{"formula": "CrSnO2", "sg": "R-3m", "case": "neutral Cr vacancy, 28-atom cell", "xc": "PBEsol+DMFT", "largest lasting moment of a d shell in the paramagnet [μB]": 2.924, "largest instantaneous moment of a d shell [μB]": 3.081}
{"formula": "Co1 Cr1 P2", "sg": "Pmc2_1, No. 26", "case": "(1 1 0) facet, 8.2 Å thin film", "xc": "DFT (r2SCAN)", "net magnetic moment [μB per atom]": 0.6}
{"formula": "Cu2 In1 Sn1", "sg": "Pmmn, No. 59", "case": "(0 0 1) facet, 7.1 Å thin film", "xc": "DFT (r2SCAN)", "computed band gap [eV]": 0.0}
{"formula": "C1 S4 Se3 Y8", "sg": "R-3m, No. 166", "case": "neutral Se vacancy (V_{Se}), 32-atom supercell, elemental reference states", "xc": "DFT (r2SCAN)", "formation energy [eV]": 4.2}
{"formula": "Fe3 Sn7", "sg": "Im-3m, No. 229", "case": "neutral Fe vacancy (V_{Fe}), 40-atom supercell, Sn-rich conditions", "xc": "PET-MAD-S 1.6 (machine-learned potential)", "formation energy [eV]": 1.0}
{"formula": "chalcopyrite copper gallium telluride", "case": "Pd incorporated on the Ga sublattice (Pd_{Ga}), substituted fraction x = 1/10", "xc": "DFT (r2SCAN)", "substitution energy [eV]": 1.2}
{"formula": "Nb1 Pd1", "sg": "P4/mmm, No. 123", "case": "(1 1 0) facet, 7.9 Å thin film", "xc": "r²SCAN+rVV10", "remark": "doubtful: it includes the strain energy of another functional's geometry", "surface energy [J/m²]": 2.6}
{"formula": "β-tungsten diphosphide", "case": "(1 0 0) facet, 9.5 Å thin film", "experiment": "bulk WP2 (Cmc21): band gap 0 eV (a metal, no gap)", "xc": "HISS", "computed band gap [eV]": 0.0}